Calculated properties

Crystal; Space group; System; lab value; Theory; Volume [Å³/atom]
C6H6BFO2; P2_1/c, #14; +2% (010) biaxial strain; unstrained C6H6BFO2 (P21/c): volume = 9.74 Å³/atom (100 K, diffraction); HSE06+D3; 9.9